First-principles data

ReMo<sub>2</sub>SSe<sub>5</sub> (space group Cm), freestanding sheet, 1 layer
functional: r2SCAN+D3(BJ)
energy of formation: -0.51 eV per atom

Co (space group Fm-3m)
functional: HSE06
density of states within about 0.4 eV of the Fermi level: 0.481 states/eV per atom
spin polarisation near the Fermi level: -57.54 %
largest spin moment on one atom: 2.000 μB
expt.: Co (cubic close-packed (fcc), nanocrystalline, Fm-3m): ordered moment = 1.8 μB (film, 21.6 nm, for Co, 300 K, SQUID magnetometry)

Ir<sub>4</sub>Co<sub>4</sub>RhTi<sub>3</sub> (space group P2/m)
functional: r2SCAN
remark: doubtful: two programs disagree under PBEsol
density of states within about 0.4 eV of the Fermi level: 0.706 states/eV per atom
spin polarisation near the Fermi level: -34.08 %
largest spin moment on one atom: 1.842 μB

Ta3RhCo8 (space group P2/m), Ti substituting for Ta (next to 10 Co and 2 Rh), 1 in 6
functional: r2SCAN+SOC
density of states within about 0.4 eV of the Fermi level: 0.837 states/eV per atom

RuK<sub>4</sub>N<sub>6</sub>O<sub>12</sub> (space group R-3), neutral V<sub>K</sub> center (site 1 of 2), 46-atom cell
functional: r2SCAN
mean outward shift of the defect site's first shell of neighbours: 0.083 Å
largest shift of a host atom: 0.213 Å

orthorhombic ZnSiN<sub>2</sub> (space group Pna2<sub>1</sub>), Mo<sub>Si</sub> center, 1 in 8
functional: r2SCAN
net spin moment of the cell: 2 μB
largest spin moment on one atom: 1.115 μB

(11-20)-oriented Sc<sub>2</sub>AsTe surface (space group P6<sub>3</sub>/mmc), 3.9 Å film
functional: HSE06
work function: 4.03 eV

(100)-oriented NiLaGe surface (space group P4/nmm), 8.4 Å film
functional: BLYP
density of states within about 0.2 eV of the Fermi level: 0.858 states/eV per atom

(110)-oriented GaMn<sub>2</sub>Mo surface (space group Fm-3m), 8.2 Å film
functional: r2SCAN
remark: doubtful
mean distance to the nearest neighbour: 2.602 Å
distance between the film's outermost nuclei: 6.694 Å
shortest distance between two atoms: 2.537 Å

PtSn<sub>3</sub>S<sub>4</sub>Se<sub>4</sub> (space group P1), neutral V<sub>S</sub> center (site 2 of 4), 24-atom cell, from the pure elements
functional: HSE06+D3(BJ)
remark: doubtful: it includes the strain energy of another functional's geometry
defect formation energy: 2.49 eV

double perovskite MoLa<sub>2</sub>LiO<sub>6</sub>, S<sub>O</sub> center (site 2 of 3), 1 in 24
functional: HSE06
theoretical widest gap near the Fermi level: 1.804 eV
theoretical gap between filled and empty levels: 1.804 eV
net spin moment of the cell: 4 μB
largest spin moment on one atom: 0.565 μB

(11-20)-oriented RhIrMg<sub>4</sub>Ge<sub>2</sub> surface (space group P-6m2), 6.4 Å film
functional: PBEsol
surface energy: 1.29 J/m²